1. zinc-blende aluminum phosphide: r²SCAN+rVV10 volume per atom 20.5 Å3/atom
2. V3MoN4 (Fmm2), (111) surface: DFT (r2SCAN) specific surface energy 2.92 J/m^2
3. Al4SiTe4 (I-4), (310) facet: DFT (r2SCAN) (remark: perhaps lowered by a distortion) specific surface energy 0.56 J/m^2
4. intermetallic FeGa2Al (P-421m), temperature: 300: Boltzmann equation in PET-MAD, on a structure that the potential relaxed and DFT didn't relative coherence contribution to the lattice thermal conductivity at 300 K (BTE, machine-learned potential) 5.23 %, 4ph share of the total scattering rate of heat-carrying phonons at 300 K (phonon BTE with an ML potential) 5.4 %, phonon mean free path at 50% cumulative lattice thermal conductivity at 300 K (BTE, machine-learning potential) 51.4 nm, 300 K lattice thermal conductivity (LTC) along a from the Peierls–Boltzmann equation using a machine-learned potential 4.71 W/(m·K), b-axis lattice thermal conductivity at 300 K (machine-learned interatomic potential, phonon BTE) 4.71 W/(m·K), c-axis κ_lat at 300 K from Boltzmann transport with a machine-learned force field 3.85 W/(m·K)
5. Ti2CN (I41/amd): DFT (r2SCAN) D_calc 5.16 g/cm3, formation energy ΔE_cp relative to the most competing phases -7 meV/atom, E_coh per atom 6.95 eV atom⁻¹, D(E_F) 0.31 per eV per atom
6. potassium bismuth titanium oxide (KBiTi2O6) (P4mm): DFT (r2SCAN) total magnetic moment per atom 0.00 μB per atom
7. H-type La2Si2O7 (P-1): r²SCAN0 volume per atom 13.1 Å3/atom; vs experiment: volume = 13.17 Å³/atom (diffraction)
8. lithium nickel aluminum oxide (LiNi3AlO8) (R-3m), temperature: 300: r²SCAN+U lattice thermal conductivity along the most conductive direction at 300 K (BTE, r2SCAN+U) 34.93 W/(m·K), r2SCAN+U BTE mean phonon thermal conductivity at 300 K neglecting phonon-isotope scattering 33.81 W/(m·K), r2SCAN+U BTE 4ph share of heat-carrying phonon scattering at T = 300 K 4.6 %, phonon mean free path at 50% cumulative lattice thermal conductivity at 300 K (BTE, r2SCAN+U) 99.5 nm, lattice thermal conductivity along the a axis at 300 K from the Boltzmann transport equation with r2SCAN+U 34.93 W/(m·K), κ_lat,b (300 K, BTE, r²SCAN+U) 34.93 W/(m·K)
9. AgTe3 (I4/mmm): DFT (r2SCAN) D_calc 7.06 g/cm3, formation energy ΔE_cp relative to the most competing phases 54 meV/atom, E_coh per atom 2.40 eV atom⁻¹, D(E_F) 0.40 per eV per atom
10. platinum telluride (Pt5Te6) (R-3m): r²SCAN+rVV10 volume per atom 23.5 Å3/atom
11. Mg3Te2I2 (P-3m1): hybrid DFT (HSE06) theoretical smallest direct gap 3.29 eV, theoretical band gap including spin-orbit coupling 2.13 eV
12. intermetallic Ta8WRe3Au12 (P4mm): DFT (r2SCAN) volume per atom 16.9 Å3/atom
13. ordered CsTa0.4Nb0.6O2F2 (Cm): an optimally tuned hybrid (PBE-based, with a spin-orbit correction) theoretical E_g,dir − E_g,fund (OT hybrid functional) 0.03 eV
14. ordered ZnSnSb0.5As1.5 (C2): hybrid DFT (HSE06) theoretical band-gap energy 0.53 eV
15. ScAl13N14 (P3): a fit to the RPA's screening (on r²SCAN's bands) screening wavenumber 1.38 Å⁻¹
16. BeTa2SiO8 (I-4m2): DFT (r2SCAN) D_calc 7.43 g/cm3, formation energy ΔE_cp relative to the most competing phases 55 meV/atom, E_coh per atom 6.93 eV atom⁻¹
17. ordered Mg0.8Cd0.2Sb2 (I41), temperature: 600, bands: hse06, carriers: holes, doping: 19: AMSET without the carriers' screening of phonons (r²SCAN's bands fitted to HSE06's, with spin-orbit coupling) hole mobility at 600 K (AMSET) 43 cm²/Vs, AMSET-calculated p-type mobility at 600 K along the axis with the second-highest mobility 43 cm²/Vs, polar optical phonon (POP) fraction of intrinsic hole scattering at 600 K 89 %, hole POP scattering rate at 600 K (undoped crystal) 59.9 per ps, AMSET carrier mobility at a p-type doping level of 10¹⁹ cm⁻³ and T = 600 K 34 cm²/Vs, hole conductivity σ_p from AMSET (10¹⁹ holes/cm³, 600 K) 54 S/cm
18. Cu5Si (P-62m): DFT (r2SCAN) shear modulus of elasticity 46 GPa, Young modulus 127 GPa
19. copper titanium tungsten telluride (Cu6TiWTe8) (F-43m), carriers: holes, per-atom: 0.1: DFT (r2SCAN) r2SCAN ω_ln for hole doping of 0.1 per atom 11.1 meV
20. scandium tantalum boride (Sc2TaB6) (P6/mmm): DFT (r2SCAN) D_calc 6.49 g/cm3, formation energy ΔE_cp relative to the most competing phases -24 meV/atom, E_coh per atom 6.86 eV atom⁻¹, D(E_F) 0.17 per eV per atom
21. Ca2Y6SbSe7 (Fm-3m): DFT (r2SCAN) volume per atom 25.1 Å3/atom
22. ZrTeSe2 (P21/c): HSE06 with spin-orbit coupling where it matters, at 300 K density of states effective mass of holes calculated with the HSE06 hybrid functional 1.21 m₀, electron density-of-states effective mass (HSE06) 2.00 m₀
23. aluminum vanadium sulfide (AlV6S12) (Imm2): DFT (r2SCAN) D_calc 3.44 g/cm3, E_coh per atom 4.69 eV atom⁻¹
24. Ti3InN (Pm-3m): DFT (r2SCAN) highest magnetic moment on any atom 0.38 Bohr magnetons, saturation magnetisation μ_0M_s 0.00 T, absolute DOS spin polarization at E_F 0.00 %, energy gain of the FM state over the most stable alternative spin configuration -14 meV per magnetic atom
25. tin tantalum oxide (Sn3Ta4O13) (R3m), (10-11) facet: DFT (r2SCAN) specific surface energy 0.88 J/m^2
26. strontium tin sulfide (Sr3Sn4S5) (R-3m), wavelength: 980, thickness: 1500, diameter: 20, bias: 2, gap: HSE06, bands: hse06: AMSET (on HSE06's bands) photodiode electron mobility μ_n 735.6 cm²/Vs, mobility μ_p of holes in the photodiode material 382.6 cm²/Vs
27. SiSeS (C2/m): DFT (r2SCAN) D_calc 2.68 g/cm3, formation energy ΔE_cp relative to the most competing phases 6 meV/atom, E_coh per atom 4.01 eV atom⁻¹; vs experiment: SiSeS (phase not stated): density = 2.67 g/cm³ (orthorhombic, shock-synthesised, X-ray density)
28. Mo2SiAs (P-6m2): DFT-PBEsol volume per atom 15.2 Å3/atom
29. Bi4CuSnIr7Te3Se8 (R3), (10-11) facet: DFT (r2SCAN) (remark: may be polar) specific surface energy 1.01 J/m^2
30. manganese titanium oxide (Mn2TiO6) (P42/mnm): r²SCAN+U theoretical smallest direct gap 0.91 eV
31. magnesium cobalt molybdenum oxide (MgCoMo4O8) (F-43m): DFT (r2SCAN) volume per atom 11.1 Å3/atom
32. Y2WO6 (yttrium oxytungstate) (P2/c): DFT (r2SCAN) E_f -3.32 eV atom⁻¹; vs experiment: formation enthalpy = -2929 kJ/mol